First-principles data

Q: What does AM05 give for MgGeN2 in R3m (+1% uniaxial strain along [0001]) (remark: doubtful: the gap is so narrow that the bands may be crossed or inverted)?
A: The theoretical band gap is 0.1 eV.
In the lab, MgGeN2 (Pna21) shows a band gap of 4.28 eV (film, optical transmittance).

Task: estimate the DFT (r2SCAN) result for rhombohedral Sr3Ta2O8 in R-3m (lattice fixed to that of Ba3Ta2O8).
Answer: mean distance to the nearest neighbour 2.038 Å and mean distance from the Sr site to its first shell of neighbours 2.708 Å